Computed values

* cubic perovskite barium plumbate: HISS (remark: doubtful) theoretical smallest direct gap 1.491 eV
* ScTiPbN (space group P-3m1), P-3m1 order with 0% unlike pairs: DFT (LDA) theoretical band gap 0.0 eV
* cubic AuPAs (space group P213): SOGGA energy of formation 0.0 eV per atom
* IrAsTe (space group Pca21), -2.25% uniaxial strain along [010]: r2SCANh theoretical band gap 1.5 eV
* triclinic Al4TeSeS2 (space group P1): r2SCAN+D3(BJ) mean electron mass 0.50 electron masses
* rhombohedral H4GeNI3 (space group R3): r2SCAN+rVV10 (remark: doubtful: it relaxed to a cell whose proportions differ from the given one's by over 8%) volume 23 Å³ per atom
* trigonal CrS2 (chromium disulfide) (space group P-3m1): rev-vdW-DF2 density 3.838 g/cm³, mean distance to the nearest neighbour 2.339 Å, lattice constant a 3.309 Å, lattice constant c 5.300 Å, mean distance from the Cr site to its 6 nearest neighbours 2.339 Å
* tetragonal V2FeNi3 (space group P4/mmm): DFT-PBEsol volume 11 Å³ per atom
* orthorhombic Ge4SeTe3 (space group Pmc21): DFT-HSE06 theoretical band gap 0.7 eV
* trigonal PbMnWO6 (space group P312), at the lattice parameters of BaMnWO6: LAK largest spin moment on one atom 2.921 μB
* tetragonal Bi3Se3O2 (space group I4/mmm): rev-vdW-DF2 volume 23 Å³ per atom
* SiO2 (space group P212121), +1% biaxial strain in the (001) plane: DFT-PBEsol volume 15 Å³ per atom [experimental value: unstrained SiO2 (P212121): volume = 15.57 Å³/atom (diffraction)]
* orthorhombic Bi2SeO6 (space group Cmce): DFT-HSE06 theoretical band gap 1.7 eV
* monoclinic Sr2LaWO6 (space group C2/m), biaxially strained by -1% in the (001) plane: DFT-r2SCAN longest distance from W to its first shell of neighbours 1.973 Å, strain normal to the (001) plane 1.128 %
* monoclinic La2Sc3GaN6 (space group Pm): DFT-PBEsol energy of formation -1.4 eV per atom
* tetragonal CTe2 (carbon ditelluride) (space group P42/mnm), pressure: 2 GPa: B3PW91 theoretical smallest direct gap 2.273 eV
* MoB (space group I41/amd), -4.5% uniaxial strain along [001]: DFT-r2SCAN density of states within about 0.2 eV of the Fermi level 0.313 states/eV per atom, energy relative to the unstrained cell 34.77 meV/atom, uniaxial stress, positive in tension -25.02 GPa
* tetragonal DyPtSb (space group I-4m2), +1% strain applied along the [001] axis: DFT-PBEsol mean transverse strain -0.306 %
* monoclinic C8H5NiS5 (space group P21), pressure: 3 GPa: HISS net moment 0.1 μB per atom
* trigonal SnPt4S3Se7 (space group P3m1): r2SCAN+D3(BJ) volume 21 Å³ per atom
* Rb2SiSb2 (space group Ibam): SevenNet-0+D3(BJ) (machine-learned potential) bulk modulus 12 GPa
* trigonal InGaBi2 (space group P3m1): BEEF-vdW density of states within about 0.2 eV of the Fermi level 0.113 states/eV per atom
* V3GeN2 (space group P63/mmc), on the lattice of Ti3GeN2: DFT-PBEsol net moment 0.1 μB per atom
* tetragonal MoNi2Zn (space group P4/mmm): DFT-r2SCAN lattice constant a 2.631 Å, lattice constant c 7.085 Å, density 9.433 g/cm³, mean distance to the nearest neighbour 2.537 Å
* monoclinic Pb3S2Te (space group C2/m), ordered variant in C2/m: AM05 (remark: doubtful: it includes the strain energy of another functional's geometry) energy relative to the C2/c order -9.704 meV/atom
* tetragonal LaCdGa2Al4 (space group P4/mmm): vdW-DF-C09 density of states within about 0.2 eV of the Fermi level 0.368 states/eV per atom
* trigonal Sc2CI2 (space group P-3m1): HSE06+D3 volume 23 Å³ per atom
* cubic Ba2FeH6 (space group Fm-3m): RPA@r2SCAN energy of formation -0.5 eV per atom
* cubic Co2NiAl (space group Fm-3m): LDA (VWN) density of states within about 0.2 eV of the Fermi level 1.082 states/eV per atom, mean Fermi velocity 1.901 10⁵ m/s, spin polarisation near the Fermi level -60.46 %, largest spin moment on one atom 0.908 μB
* trigonal GaBiSe2Te (space group P3m1): DFT-r2SCAN (remark: doubtful: it includes the strain energy of another functional's geometry) energy of formation -0.3 eV per atom
* rhombohedral Rh2CoPtAl4 (space group R-3m): DFT-HSE06 theoretical band gap 0.0 eV
* MgTiO3 (space group R-3c): M08-SO median energy of the optical transitions 11.40 eV